compound  space group  case  method  remark  result  measured
Fe2N  P-31m  -  optB88-vdW  -  density of states within about 0.2 eV of the Fermi energy 1.088 states/eV per atom; spin polarization near the Fermi level -51.08 %; maximum site-projected spin moment 1.370 Bohr magnetons  Fe2N (Pbcn): ordered moment 0.06 μB (for Fe, average moment per Fe)
Ga6Se7  No. 11  at 2 GPa  DFT-PBEsol  -  unit-cell parameter a 8.684 angstrom; unit-cell parameter b 3.797 angstrom; cell parameter along the c axis 16.28 angstrom; mass per unit volume 6.095 g cm⁻³; average nearest-neighbor distance 2.531 angstrom; minimum distance from Se to its nearest neighbors 2.474 angstrom  -
Ga6Al2SbAs7  P3m1  -  DFT-PBE  doubtful: it includes the strain energy of another functional's geometry  formation energy per atom -0.33 eV/atom  -
ordered MoSe0.5Te1.5  No. 156  -  HSE06@PBE  -  calculated Eg (direct) 1.240 eV  -
Hf2ZrPb3O9  No. 65  -  DFT (LDA)  doubtful: it includes the strain energy of another functional's geometry  formation energy per atom -2.77 eV/atom  -
Ni4Cu3In7  P3m1  at 20 GPa  DFT-PBEsol  doubtful  volume 14.9 Å3/atom  -
CdLi  No. 227  on the lattice of LiAl  DFT-PBEsol  -  density of states within about 0.2 eV of the Fermi energy 0.294 states/eV per atom; mean carrier speed at the Fermi energy 11.04 10⁵ m/s; G_Hill 21.90 GPa; Young's modulus (Voigt–Reuss–Hill average) 59.95 GPa; elastic tensor component C11 84.87 GPa; elastic tensor component C12 71.60 GPa  -
WZ AlAs  -  -  DFT-r2SCAN  -  K0 77 GPa  AlAs (F-43m): bulk modulus 74 GPa (X-ray diffraction in a diamond anvil cell)
PtS  P42/mmc  +1.5% biaxial strain in the (001) plane  DFT-PBEsol  doubtful  calculated electronic band gap 0.55 eV  unstrained PtS (P42/mmc): optical gap 0.8 eV (298 K)
Li5FeSi2O8  C2  -  PBE+U  -  formation energy per atom -2.65 eV/atom  -
MoTiS2Te2  No. 187  +1.5% biaxial strain in the (0001) plane  DFT (LDA)  -  volume 21.1 Å3/atom  -
Al4P2AsSb  No. 25  +0.5% uniaxial strain along [100]  PET-MAD-S 1.6 (machine-learned potential)  -  strain-induced change in total energy 0.176 meV per atom; longitudinal stress in uniaxial tension (+) or compression (−) 0.485 GPa  -
Cu3AuO2  No. 166  -  DFT-PBEsol  -  conduction-band effective mass 0.69 m_e  -
BiSe  No. 194  -  DFT-HSE06  -  calculated electronic band gap 0.00 eV  -
HfN  P63/mmc  -1.6% uniaxial strain along [0001]  DFT-r2SCAN  -  volume 11.4 Å3/atom  unstrained HfN (Fm-3m): volume 11.53 Å³/atom (diffraction)
Mo4S3Se4Te  No. 156  -  HSE03  -  calculated electronic band gap 0.62 eV  -
cubic perovskite RbGeI3  -  on the lattice of CsGeI3  HSE06@PBE  -  calculated Eg (direct) 0.914 eV  -
alpha-alane (AlH3)  -  -1.6% biaxial strain in the (0001) plane  DFT-r2SCAN  doubtful  orientationally averaged effective hole mass (harmonic average) 1.732 m_e  -
AlCoMoTi  No. 47  -1.5% biaxial strain in the (010) plane  EAM (force field)  doubtful: it relaxed to a cell whose proportions differ from the given one's by over 8%  lowest optical phonon frequency at Γ (imaginary shown as negative) 44.21 1/cm  -
gamma-WO3  -  -  DFT-HSE06  -  calculated electronic band gap 2.54 eV  band gap 2.7 eV
Al3Ga4ScN8  No. 6  -3% uniaxial strain along [100]  DFT-r2SCAN  -  volume 11.2 Å3/atom  -
ordered CdS0.5Se0.5  -  two-dimensional structure  DFT-PBE  doubtful  electron affinity 4.60 eV  -
Mo3Ta  No. 166  -  DFT-PBEsol  -  volume 15.9 Å3/atom  -
wurtzite CuCl  -  -2% uniaxial strain along [1-100]  PBE+D3(BJ)  -  volume 19.4 Å3/atom  unstrained CuCl (P63mc): volume 21.25 Å³/atom (diffraction)
Cd4HgZnS6  Cm  at 1 GPa  DFT-PBE  -  orientationally averaged effective hole mass (harmonic average) 0.255 m_e  -
AlNbC2  R-3m  -  WC  -  density of states within about 0.2 eV of the Fermi energy 0.189 states/eV per atom; mean carrier speed at the Fermi energy 6.713 10⁵ m/s  -
MnCoNi6  Pmm2  -  DFT-r2SCAN  -  net magnetization 1.20 Bohr magnetons per atom  -
VZrN2  No. 47  +3.38% shear strain between [001] and [010]  DFT-PBE  -  calculated electronic band gap 0.00 eV  -
AlGa2NP2  No. 44  at 5 GPa  SevenNet-0 (machine-learned potential)  -  lowest optical phonon frequency at Γ (imaginary shown as negative) 92.44 1/cm  -
HfSi  No. 65  -  DFT (LDA)  -  density of states within about 0.2 eV of the Fermi energy 0.475 states/eV per atom  -
PtCo3Fe4  No. 65  -1% uniaxial strain along [010]  DFT-PBEsol  -  longest Fe bond length in the first coordination shell 2.929 angstrom; mean transverse normal strain 0.365 %  -
ordered In0.2Ga0.8Sb  No. 44  -  SevenNet-l3i5 (machine-learned potential)  -  K0 27 GPa  -